Within DFT (PBEsol), CdAl2O4 (cadmium aluminum oxide) (space group R3m, #160) (remark: doubtful: the cell is unstable against strain in DFT) is found to have an elastic modulus C44 of 49.40 GPa, a Poisson's ratio (Hill) of 0.348, a longitudinal sound speed in the polycrystalline material of 7.122 km/s, an isotropic aggregate V_S of 3.442 km/s and an elastic-constant Debye temperature T_D of 525.1 K.

Within DFT (r2SCAN), WAl2 (space group P6422, #181) (at 4 GPa) is found to have a DOS within ~0.2 eV of E_F of 0.684 states/eV per atom.

In the lab, Ba3W2O9 (R-3c) at ambient pressure shows a volume of 14.77 Å³/atom (diffraction). Ba3W2O9 (space group R-3m) (at 6 GPa) was studied in DFT (PBEsol), where its volume equals 13 Å^3/atom.

Within DFT (PBEsol), Fe3Se4 (triiron tetraselenide) (space group C2/m, #12) (-3% uniaxial strain along [100]) is found to have a distance from iron to the furthest atom in its first coordination sphere of 3.113 Å and an average transverse strain of 0.516 %.